First-principles data

| compound | space group | system | method | remark | result | observed |
|---|---|---|---|---|---|---|
| TiSiO4 | Cmmm | sheared by +1.5% between the [010] and [001] axes | DFT (PBEsol) | without LO-TO splitting | top zone-centre optical mode 849 cm^-1 | - |
| Ti2ZnSn | P4/mmm | - | DFT (LDA) | - | density of electronic states g(E) within roughly 0.2 eV on either side of the Fermi level 0.765 states/eV per atom; mean magnitude of the group velocity on the Fermi surface 3.587 10⁵ m/s | - |
| HfMnCu3Zn | R3m | - | PBEsol+SOC | not the ground state | density of electronic states g(E) within roughly 0.4 eV on either side of the Fermi level 0.785 states/eV per atom; largest atomic spin magnetic moment 2.737 Bohr magnetons; maximum absolute local orbital moment 0.021 Bohr magnetons | - |
| intermetallic BaSrCu | I4mm | - | hybrid DFT (HSE06) | - | calculated band-gap energy 0.00 eV | - |
| KIrS2 | R3m | -1.5% uniaxial strain along [0001] | DFT (r2SCAN) | - | lowest Γ-point phonon frequency excluding acoustic modes (imaginary reported as negative) 111.6 cm^-1 | - |
| barium lanthanum bismuth oxide Ba2LaBiO6 | R-3 | - | DFT (r2SCAN) | doubtful | reciprocal of the direction-averaged inverse hole effective mass 1.407 m₀ | - |
| barium titanium manganese oxide Ba2TiMnO6 | Fm-3m | constrained to the Ba2ZrMnO6 lattice | DFT (PBEsol) | without LO-TO splitting | top zone-centre optical mode 630 cm^-1 | - |
| Mg6S5 | C2/m | - | DFT (LDA) | - | calculated minimum direct band gap 1.315 eV | - |
| Sc4AsSb2Bi | P2/m | -3.6% biaxial strain in the (001) plane, other dimensions held | PET-OMAD-S (machine-learned potential) | without LO-TO splitting | top zone-centre optical mode 283 cm^-1 | - |
| ε-Bi2O3 | - | - | DFT (r2SCAN) | - | calculated band-gap energy 2.70 eV | Bi2O3 (β): band gap 2.75 eV (powder, particles about 150 nm) |
| AuAsS2 | P-1 | - | DFT (PBEsol) | - | bulk modulus B 24 GPa | - |
| CuAu-ordered AgInS2 | - | - | PET-OMat-S (machine-learned potential) | - | lowest Γ-point phonon frequency excluding acoustic modes (imaginary reported as negative) 40.72 cm^-1 | - |
| Ga4SnAs2Se | I-42m | - | hybrid DFT (HSE06) | - | calculated band-gap energy 0.82 eV | - |
| In8P5Sb3 | Pm | - | DFT (r2SCAN) | - | average In-site bond length (4 nearest neighbors) 2.667 Å | - |
| MgCdGe2Bi2As2 | C2 | - | DFT (LDA) | - | formation energy 0.02 eV atom⁻¹ | - |
| intermetallic Ni2AuSn | Cmcm | - | DFT (PBEsol) | - | atomic volume 14.2 Å³/atom | - |
| rock-salt ZnTe | Fm-3m | - | DFT (PBEsol) | - | atomic volume 22.5 Å³/atom | ZnTe (F-43m): volume 28.22 Å³/atom (diffraction) |
| cadmium scandium oxide Cd2Sc2O5 | R3m | - | DFT (PBEsol) | - | Voigt–Reuss–Hill shear modulus 31.17 GPa; VRH Young's modulus 87.07 GPa; elastic stiffness c11 196.5 GPa; elastic stiffness c12 132.7 GPa; elastic stiffness c13 92.19 GPa | - |
| intermetallic RhPd5 | P4/mmm | biaxially strained by -3% in the (100) plane | DFT (r2SCAN) | - | lowest Γ-point phonon frequency excluding acoustic modes (imaginary reported as negative) 74.65 cm^-1 | - |
| In3AsS3 | Cm | - | hybrid DFT (HSE06) | without LO-TO splitting | top zone-centre optical mode 352 cm^-1 | - |
| CoNiGe2Si2 | R-3m | - | DFT (r2SCAN) | - | ρλ along the c-axis 18.66 10⁻¹⁶ Ω m² | - |
| molybdenum titanium telluride Mo2TiTe6 | C2/m | constrained to the Zr2TiTe6 lattice | DFT (LDA) | - | density of electronic states g(E) within roughly 0.2 eV on either side of the Fermi level 0.703 states/eV per atom | - |
| CuAlGe2O6 | R3 | 8 GPa | PET-OMat-S (machine-learned potential) | without LO-TO splitting | top zone-centre optical mode 713 cm^-1 | - |
| PtZn3 | Pmm2 | - | PET-OMAD-S (machine-learned potential) | - | lowest Γ-point phonon frequency excluding acoustic modes (imaginary reported as negative) 97.32 cm^-1 | - |